With r²SCAN, we obtain for Na2MnSnSe4 (I-4) (remark: doubtful) a direction-averaged hole mass mh (harmonic mean) of 2.446 m0.
Calculations on plumbous chloride (P2_1/m, no. 11) with GGA-PBEsol yield a lowest zone-center optical phonon frequency (negative if imaginary) of 40.36 cm^-1.
With r2SCAN+SOC, we obtain for SrCa3Ga2 (P4mm) a theoretical band gap of 0.0 eV.
Calculations on CaMg2Sb2 (P-3m1, no. 164) (+1.5% uniaxial strain along [11-20]) with PET-OMat-S (machine-learned potential) yield an average κL at room temperature of 4.127 W/m·K, a lattice contribution to the thermal conductivity normal to the c axis at room temperature of 4.234 W/m·K, a lattice thermal conductivity in the c direction at room temperature of 3.913 W/m·K and an average lattice thermal conductivity of the isotopically pure crystal at room temperature of 4.168 W/m·K. Experiment gives unstrained CaMg2Sb2 (P-3m1) a thermal conductivity of 4.55 W/(m K) (polycrystal, 295 K, laser flash).
Calculations on CuGaNiRh (F-43m, no. 216) with PET-OMat-S (machine-learned potential) yield a Voigt–Reuss–Hill shear modulus of 55.17 GPa, a VRH Young's modulus of 150.1 GPa, a single-crystal elastic constant C11 of 208.3 GPa, a single-crystal elastic constant C12 of 163.8 GPa, a single-crystal elastic constant C44 of 99.54 GPa and a Poisson's ratio νH in the Hill approximation of 0.360.
Calculations on Al2GaSb3 (R3, no. 146) with r²SCAN yield a crystallographic density Dx of 4.624 g/cm³, an average distance from each atom to its closest neighbor of 2.664 Å, an a of 7.523 Å, a lattice constant c of 21.49 Å and a mean Sb-site bond distance (CN = 4) of 2.669 Å.
Calculations on Al3In2N5 (R3m, no. 160) (+2% biaxial strain in the (0001) plane) with HSE yield a theoretical band gap of 2.1 eV.
With LDA, we obtain for Cd2K2SnTe4 (C2/m, no. 12) (remark: doubtful: it includes the strain energy of another functional's geometry) a formation energy of -0.6 eV/atom.
With HSE, we obtain for Mg2NbO3 (C2/m, no. 12) (on the lattice of Mg2VO3) (remark: doubtful: a missing or small moment may come from starting with too little spin, or none) an electronic density of states near the Fermi level (within about 0.4 eV) of 0.142 states/eV per atom.
Calculations on BaY3Pd (Pm-3m) with LDA yield a formation energy of -0.2 eV/atom.
With PET-MAD-S 1.6 (machine-learned potential), we obtain for AgBiLiNa (F-43m, no. 216) a longitudinal wave velocity of the polycrystalline aggregate of 3.030 km s⁻¹, a polycrystalline transverse sound velocity of 1.642 km s⁻¹ and a ΘD (elastic) of 196.5 K.
Calculations on BaMgAg2Si (I-4m2) with GGA-PBEsol yield a lowest zone-center optical phonon frequency (negative if imaginary) of 62.19 cm^-1.
With r²SCAN, we obtain for BiSeZr (Immm, no. 71) a V/N of 25 A^3/atom.
Calculations on AlCu4Ta (F-43m, no. 216) with HISS (remark: without LO-TO splitting) yield a highest Γ-point phonon frequency of 364 cm^-1.
With PET-MAD-S 1.6 (machine-learned potential), we obtain for GaIn2Sb3 (Cmc2_1, no. 36) a ΘD (elastic) of 208.4 K.
With GGA-PBEsol, we obtain for Cd4MgS3Te2 (R3m) a lowest zone-center optical phonon frequency (negative if imaginary) of 21.41 cm^-1.
With r²SCAN, we obtain for silver indium disulfide (P3m1, no. 156) (on the lattice of AgInSe2) (remark: doubtful: a control may not isolate what it is meant to, or may not be quite as described) a mean S-site bond distance (CN = 4) of 2.656 Å.
With HSE, we obtain for CdMg2Pd3Zn2 (Immm, no. 71) a V/N of 16 A^3/atom.
Calculations on HNaSn (Ama2, no. 40) with r²SCAN yield a compression modulus of 20 GPa.
With r²SCAN, we obtain for potassium hexafluoroarsenate(V) (R-3, no. 148) (on the lattice of KPF6) a theoretical minimum vertical band gap of 6.667 eV.
Calculations on Ge4Mg7Zn (P-43m, no. 215) with PET-OMAD-S (machine-learned potential) yield a formation energy of -0.2 eV/atom.
Calculations on Ba2HfS4 (I4/mmm) (-1.5% biaxial strain in the (001) plane) with GGA-PBEsol (remark: doubtful) yield a ⟨ε∞⟩ of 7.574 and a static refractive index n(0) averaged over directions of 2.752.
Calculations on PSr (Immm, no. 71) with optB88-vdW yield a V/N of 30 A^3/atom. Measurements on PSr (P-62m) find a volume of 28.14 Å³/atom (diffraction).
With HSE, we obtain for Al2AsB4P3Sb2 (Cm, no. 8) a V/N of 17 A^3/atom.
Calculations on CdMg2O4Zn (Pmmm, no. 47) with r²SCAN yield a V/N of 11 A^3/atom.
With r²SCAN, we obtain for PbSSeSn (C2/m, no. 12) a formation energy of -0.5 eV/atom.
With GGA-PBEsol, we obtain for Mo3Ni2 (C2/m, no. 12) (remark: without LO-TO splitting) a highest Γ-point phonon frequency of 280 cm^-1.
Calculations on BiO2Sc2 (I4/mmm, no. 139) with AM05+U yield an electronic density of states near the Fermi level (within about 0.2 eV) of 0.114 states/eV per atom.
Calculations on Hf2N6Nb3Ta (R32, no. 155) with HSE yield a theoretical band gap of 0.0 eV.
With HISS, we obtain for Au2MoPt2 (P-3m1, no. 164) (+2% uniaxial strain along [1-100]) a theoretical band gap of 0.0 eV.
Calculations on MnNaSb (P4/nmm, no. 129) (-1.5% uniaxial strain along [100], other dimensions held) with r²SCAN yield a net magnetization of 0.0 μB/atom.
With TM, we obtain for CoPd7 (Fm-3m, no. 225) a theoretical band gap of 0.0 eV.